Calculated properties

formula & space group & case & experiment & functional & remark & result \\
\hline
Ni$_{3}$AuC & No. 221 & - & - & PBEsol & - & density of electronic states g(E) within roughly 0.4 eV on either side of the Fermi level 0.905 states/eV per atom; degree of spin polarisation around E$_{F}$ -8.52 %; largest local magnetic moment (spin contribution) 0.158 μ_B \\
epsilon-Co$_{3}$N & - & O-on-N substitution, substitution level 1/6 & - & r2SCAN & - & density of electronic states g(E) within roughly 0.4 eV on either side of the Fermi level 0.900 states/eV per atom; degree of spin polarisation around E$_{F}$ -61.83 %; M$_{tot}$ per cell 27.82 μ_B; largest local magnetic moment (spin contribution) 2.014 μ_B \\
NiPt & No. 26 & - & Ni0.5Pt0.5 (alloy, Fm-3m): ordered moment = 0.28 μB (for Ni, magnetic diffuse neutron scattering) & HSE06 & - & density of electronic states g(E) within roughly 0.4 eV on either side of the Fermi level 0.330 states/eV per atom; degree of spin polarisation around E$_{F}$ -33.95 %; largest local magnetic moment (spin contribution) 1.321 μ_B \\
La2TiIr4Ge3 & P-4m2 & - & - & HISS & doubtful: the average over energy may be far from the value at the Fermi level itself, and can even change the other way & density of electronic states g(E) within roughly 0.4 eV on either side of the Fermi level 0.456 states/eV per atom \\
GeP$_{2}$ & No. 205 & - & - & SCAN & - & density of electronic states g(E) within roughly 0.4 eV on either side of the Fermi level 0.246 states/eV per atom \\
CaMgCu & No. 129 & - & - & r2SCAN & - & density of electronic states g(E) within roughly 0.4 eV on either side of the Fermi level 0.539 states/eV per atom \\
YMn2Pd9 & P4/mmm & Zn substituting for Mn, 1 in 4 & - & OFR2 & not the ground state & density of electronic states g(E) within roughly 0.4 eV on either side of the Fermi level 0.804 states/eV per atom; degree of spin polarisation around E$_{F}$ -1.19 %; M$_{tot}$ per cell 12.95 μ_B; largest local magnetic moment (spin contribution) 4.005 μ_B \\
Ag$_{7}$Sn & No. 225 & neutral Sn vacancy, supercell of 32 atoms & - & HSE06 & - & density of electronic states g(E) within roughly 0.4 eV on either side of the Fermi level 0.245 states/eV per atom \\
CaRu$_{4}$Sn$_{6}$ & No. 121 & - & - & r2SCAN+SOC & - & density of electronic states g(E) within roughly 0.4 eV on either side of the Fermi level 0.634 states/eV per atom \\
Mn2FeCoN4 & I-4 & Zn substituting for Mn (site 1 of 2), 1 in 8 & - & HSE06 & - & density of electronic states g(E) within roughly 0.4 eV on either side of the Fermi level 0.305 states/eV per atom \\
Hf4GeSi & I422 & neutral Hf vacancy, 24-atom cell & - & vdW-DF-cx & - & density of electronic states g(E) within roughly 0.4 eV on either side of the Fermi level 0.692 states/eV per atom \\
HfTi$_{2}$Te$_{2}$Se$_{4}$ & No. 15 & - & - & HSE06+D3(BJ) & - & density of electronic states g(E) within roughly 0.4 eV on either side of the Fermi level 0.155 states/eV per atom \\
TiMo & No. 59 & neutral Ti vacancy (next to 8 Mo and 6 Ti), supercell of 32 atoms & - & r2SCAN+SOC & - & density of electronic states g(E) within roughly 0.4 eV on either side of the Fermi level 1.023 states/eV per atom \\
Th$_{3}$Pt$_{4}$ & No. 148 & - & - & r2SCAN & - & density of electronic states g(E) within roughly 0.4 eV on either side of the Fermi level 0.618 states/eV per atom \\
Hf2ZnSi & P-1 & - & - & HSE06 & - & density of electronic states g(E) within roughly 0.4 eV on either side of the Fermi level 0.420 states/eV per atom \\
MgRuIrSn & No. 216 & Sb-on-Sn substitution, 25% Sb-doped & - & TPSS & - & density of electronic states g(E) within roughly 0.4 eV on either side of the Fermi level 0.275 states/eV per atom \\
HfTaSeTe3 & Pm & - & - & rev-vdW-DF2 & - & density of electronic states g(E) within roughly 0.4 eV on either side of the Fermi level 0.461 states/eV per atom \\
ZrCo$_{5}$ & No. 216 & - & - & LDA & - & density of electronic states g(E) within roughly 0.4 eV on either side of the Fermi level 1.466 states/eV per atom; degree of spin polarisation around E$_{F}$ -67.26 %; largest local magnetic moment (spin contribution) 1.651 μ_B \\
Ti5GaSb2 & I4/mcm & neutral Sb vacancy, 32-atom cell & - & HISS & - & density of electronic states g(E) within roughly 0.4 eV on either side of the Fermi level 0.501 states/eV per atom \\
Y$_{3}$PbC & No. 221 & Bi-on-Pb substitution, substitution level 1/8 & - & PBEsol & - & density of electronic states g(E) within roughly 0.4 eV on either side of the Fermi level 0.450 states/eV per atom \\
LaScNi4 & F-43m & Hf substituting for Sc, 1 in 4 & - & vdW-DF2 & - & density of electronic states g(E) within roughly 0.4 eV on either side of the Fermi level 0.737 states/eV per atom \\
CaIrPtSi2 & P4/nmm & - & - & HSE06 & - & density of electronic states g(E) within roughly 0.4 eV on either side of the Fermi level 0.294 states/eV per atom \\
Cr$_{4}$Fe$_{5}$ & No. 139 & Co-on-Cr substitution, substitution level 1/12 & - & r2SCAN & doubtful & density of electronic states g(E) within roughly 0.4 eV on either side of the Fermi level 0.598 states/eV per atom; degree of spin polarisation around E$_{F}$ -3.04 %; M$_{tot}$ per cell 37.52 μ_B; largest local magnetic moment (spin contribution) 2.796 μ_B \\
Cd$_{5}$S$_{3}$Se$_{2}$ & No. 71 & - & - & PBEsol & - & density of electronic states g(E) within roughly 0.4 eV on either side of the Fermi level 0.252 states/eV per atom \\